DFT results

When HgZnPI (space group Pmm2) is calculated with LDA, the volume is 27.0 Å³ per atom.

When LiLaP2O7 (space group I-4m2) is calculated with LDA, the density is 4.726 g/cm³, the mean distance to the nearest neighbour is 1.783 Å, the lattice constant a is 3.330 Å, the lattice constant c is 20.27 Å and the mean distance from the P site to its 6 nearest neighbours is 1.832 Å.

We ran PBE on the Sm-Fe-Pb compound SmFe2Pb2 (space group I4/mmm, No. 139) and found that its net moment is 2.13 μB per atom.

We ran r2SCAN on CsGeI3 (space group P4/mbm, No. 127) and found that its hole mass (harmonic mean over directions) is 0.057 m_e.

We ran PBEsol on anatase HfO2 (space group I41/amd) (+1% biaxial strain in the (001) plane, other dimensions held) and found that its energy relative to the unstrained cell is 3.745 meV/atom and its mean in-plane stress, positive in tension is 4.622 GPa.

When rock-salt BaSe (space group Fm-3m, No. 225) (at a pressure of 0.5 GPa) is calculated with AM05, the calculated band gap is 1.91 eV. Experiment gives BaSe (Fm-3m) at ambient pressure a band gap of 3.7 eV.

We ran Stillinger-Weber (force field) on Zn3STe2 (space group P3m1) and found that its bulk modulus is 83 GPa.

We ran r²SCAN+rVV10 on YIn2N3 (yttrium indium nitride) (space group P-3m1, No. 164) (remark: without LO-TO splitting) and found that its top optical phonon is 586 cm⁻¹.

When CaZrNi4Ge4 (calcium zirconium nickel germanide) (space group C2/m, No. 12) (under biaxial strain of -1% in the (100) plane) is calculated with PBEsol, the calculated band gap is 0.00 eV.

We ran r2SCAN on MgZn2-type Os2Zr (at a pressure of 4.5 GPa) and found that its lattice constant a is 5.174 Å, its lattice constant c is 8.533 Å, its density is 15.83 g/cm³, its mean distance to the nearest neighbour is 2.695 Å, its shortest distance from Os to its first shell of neighbours is 2.497 Å and its longest distance from Os to its first shell of neighbours is 3.065 Å. Measurements on Os2Zr (C14, P63/mmc) at ambient pressure find a = 5.219, c = 8.538 Å.

When rock-salt HfN (space group Fm-3m, No. 225) (under biaxial strain of -2.4% in the (001) plane) is calculated with PET-OMat-S (machine-learned potential), the energy relative to the unstrained cell is 26.85 meV/atom and the mean in-plane stress, positive in tension is -16.49 GPa.

We ran r²SCAN+rVV10 on LaO2STi (space group P4/mmm, No. 123) and found that its density of states within about 0.2 eV of the Fermi level is 0.371 states/eV per atom.

We ran revPBE on ZnZrH6 (space group R-3m) (at 10 GPa) (remark: doubtful) and found that its density of states within about 0.2 eV of the Fermi level is 0.045 states/eV per atom.

When GeSi5C6 (space group P3m1) is calculated with GFN1-xTB (tight binding), the volume is 11.4 Å³ per atom.

When Pt4SSe4Te3 (space group P3m1, No. 156) (under biaxial strain of -1.5% in the (0001) plane) is calculated with PBE+D3(BJ), the calculated band gap is 0.00 eV.

We ran HSE06@PBE on SnZrSe4 (tin zirconium selenide) (space group I-4, No. 82) and found that its calculated smallest direct gap is 2.083 eV.

We ran PBEsol on the Sr-Zn-Al compound Sr5Zn4Al (space group P4/mmm, No. 123) and found that its volume is 28.4 Å³ per atom.

When GeFe2O4 (space group Fd-3m) is calculated with r2SCAN, the volume is 10.5 Å³ per atom. Experiment gives it a volume of 10.63 Å³/atom (diffraction).

When TmP (space group Fm-3m) is calculated with PET-OMat-S (machine-learned potential), the volume is 21.8 Å³ per atom.

When K2TaNbO6 (potassium tantalum niobium oxide) (space group R3m, No. 160) is calculated with PBEsol, the mean electron mass is 0.47 electron masses.

We ran MACE-MPA-0 (machine-learned potential) on Co3PtSi4 (cobalt platinum silicide) (space group R3, No. 146) (remark: without LO-TO splitting) and found that its top optical phonon is 377 cm⁻¹.

When MoSeTe (space group P-6m2, No. 187) is calculated with PBE+D3(BJ), the hole mass (harmonic mean over directions) is 0.782 m_e, the shear modulus (Hill average) is 41.64 GPa, the Young's modulus (Hill average) is 99.03 GPa, the elastic constant C11 is 161.4 GPa and the elastic constant C12 is 35.09 GPa.

When GeNi2PtSi2 (space group Pmm2, No. 25) is calculated with PBEsol, the lattice constant a is 3.218 Å, the lattice constant b is 3.332 Å, the lattice constant c is 14.47 Å, the density is 9.446 g/cm³, the mean distance to the nearest neighbour is 2.319 Å and the shortest distance from Si to its first shell of neighbours is 2.244 Å.

We ran PBEsol on Cr5I4P4 (space group P3m1, No. 156) (under biaxial strain of +3% in the (0001) plane) and found that its density of states within about 0.4 eV of the Fermi level is 0.330 states/eV per atom, its spin polarisation near the Fermi level is 45.05 %, its largest spin moment on one atom is 2.588 μB, its energy relative to the unstrained cell is 14.42 meV/atom and its mean in-plane stress, positive in tension is 3.526 GPa.